Computed values

- tetragonal silver indium disulfide, zirconium replacing indium, 1 in 8: r2SCAN meta-GGA (remark: doubtful: the moment doesn't fit the electron count, so bands are partly filled on this k-mesh) computed widest gap near the Fermi level 1.047 eV, computed gap between filled and empty levels 0.000 eV; vs experiment: undoped AgInS2 (chalcopyrite, I-42d): band gap = 1.87 eV (direct)
- BiSF (space group Pnma), tin replacing bismuth, 1 in 8: HSE06+D3(BJ) computed widest gap near the Fermi level 0.980 eV, computed gap between filled and empty levels 0.625 eV, net spin moment of the cell 1 μB, largest spin moment on one atom 0.199 μB
- La3NbO7 (space group Cmcm): GAM computed widest gap near the Fermi level 2.866 eV, computed gap between filled and empty levels 2.866 eV; vs experiment: La3NbO7 (phase not stated): band gap = 3.9 eV (powder)
- Hf2PtS3Se3, neutral sulfur vacancy (site 1 of 3) in a sheet, 27-atom cell: r2SCAN meta-GGA (remark: doubtful) computed widest gap near the Fermi level 0.544 eV
- wolframite-type MgWO4 (space group P2/c), In substituting for W, 1 in 4: r2SCAN-L computed widest gap near the Fermi level 2.514 eV, computed gap between filled and empty levels 0.000 eV; vs experiment: undoped MgWO4 (wolframite, monoclinic, P2/c): band gap = 4.06 eV
- thortveitite-type indium digermanate, iridium replacing indium, 1 in 6: DFT-LDA computed widest gap near the Fermi level 1.826 eV, computed gap between filled and empty levels 0.162 eV; vs experiment: undoped In2Ge2O7 (C2/m): band gap = 4.43 eV
- kagome-staircase nickel orthovanadate, platinum replacing nickel (site 2 of 2), 1 in 6: HSE06 hybrid DFT (remark: doubtful: the cell isn't fully relaxed) computed widest gap near the Fermi level 1.894 eV, computed gap between filled and empty levels 1.894 eV, net spin moment of the cell 10 μB, largest spin moment on one atom 1.736 μB; vs experiment: undoped Ni3V2O8 (Kagome staircase, Cmce): band gap = 2.29 eV (single crystal, 300 K, optical absorption)
- CdSn7O8 (space group Amm2): TASK computed widest gap near the Fermi level 0.590 eV, computed gap between filled and empty levels 0.590 eV
- cubic barium zirconium oxide, cesium replacing barium, 1 in 8: r2SCAN meta-GGA computed widest gap near the Fermi level 3.794 eV, computed gap between filled and empty levels 0.000 eV; vs experiment: undoped BaZrO3 (Pm-3m): band gap = 5.1 eV (powder, UV-vis diffuse reflectance)
- monoclinic aluminum orthoniobate (space group C2/m), antimony replacing niobium, 1 in 6: BLYP computed widest gap near the Fermi level 3.462 eV, computed gap between filled and empty levels 3.462 eV
- hexagonal tripotassium bismuthide (space group P6_3/mmc), selenium replacing bismuth, 1 in 6: HSE06 hybrid DFT computed widest gap near the Fermi level 0.237 eV, computed gap between filled and empty levels 0.000 eV
- In4P3As (space group I212121), Ge substituting for As, 1 in 4: HSE06 hybrid DFT (remark: doubtful) computed widest gap near the Fermi level 0.589 eV, net spin moment of the cell 1 μB